Computed values

At the r²SCAN level, YBeSiN3 (Cc) shows a cell volume per atom of 11.4 A^3/atom.

According to r²SCAN, RbSm2CuS4 (Cmcm) has a cell volume per atom of 24.6 A^3/atom. As measured, it has a volume of 24.17 Å³/atom (diffraction).

According to r²SCAN, TaMoN2 (P-6m2) has a cell volume per atom of 10.4 A^3/atom.

At the HSE06+D3 level, RbKLiAlAs2 (Cmce) shows a cell volume per atom of 23.7 A^3/atom.

At the r2SCAN+rVV10 level, RbSc3O5 (C2/m) shows a cell volume per atom of 13.9 A^3/atom.

At the r²SCAN level, YHf15Ge16 (Cm) shows a cell volume per atom of 18.4 A^3/atom.

At the r2SCAN+U level, Sr8Ti7O20(O2)2 (P-1) shows a cell volume per atom of 12.2 A^3/atom.

At the r²SCAN level, SrTh3Al8 (Pmmn) shows a cell volume per atom of 24.2 A^3/atom.

According to HSEsol, Li4Sr2LuAlSiN6 (Cm) has a cell volume per atom of 12.2 A^3/atom.

According to r²SCAN, Cs2BaZn4Ga4Sb8O32 (P-4) has a cell volume per atom of 12.9 A^3/atom.

According to r²SCAN, Lu2RuAl (P4/mmm) has a cell volume per atom of 19.8 A^3/atom.

At the r²SCAN level, LiSiSe2 (P-1) shows a cell volume per atom of 22.9 A^3/atom.

According to r2SCAN+rVV10, SnSb (Cmcm) has a cell volume per atom of 29.8 A^3/atom. Measurements on SnSb (Fm-3m) find a volume of 28.79 Å³/atom (diffraction).

At the r2SCANh level, Zn8Ge6IrSbO24 (P-1) shows a cell volume per atom of 9.5 A^3/atom.

According to r²SCAN, Cs6K6Ge8Ta6Si4O45 (P3) has a cell volume per atom of 15.9 A^3/atom.

According to r²SCAN, CaCu3Al2 (Cmmm) has a cell volume per atom of 16.1 A^3/atom.

According to HSE06, MgSnO3 (Ibca) has a cell volume per atom of 11.5 A^3/atom.

At the PBEsol level, Hf6Sn2C (Fm-3m) shows a cell volume per atom of 19.2 A^3/atom.

At the r2SCAN+U+rVV10 level, NaCu2O4 (I4_1/a) shows a cell volume per atom of 10.9 A^3/atom.

According to r²SCAN, RbZn13 (Fm-3c) has a cell volume per atom of 16.2 A^3/atom.

At the HSE06 level, AcBiAl2O6 (R3) shows a cell volume per atom of 11.3 A^3/atom.

At the r²SCAN level, NbFeAs4 (Cm) shows a cell volume per atom of 17.4 A^3/atom.

According to r²SCAN, IrTaO5 (Cc) has a cell volume per atom of 11.4 A^3/atom.

According to r²SCAN, Ti15Sn4TcO40 (P-1) has a cell volume per atom of 10.8 A^3/atom.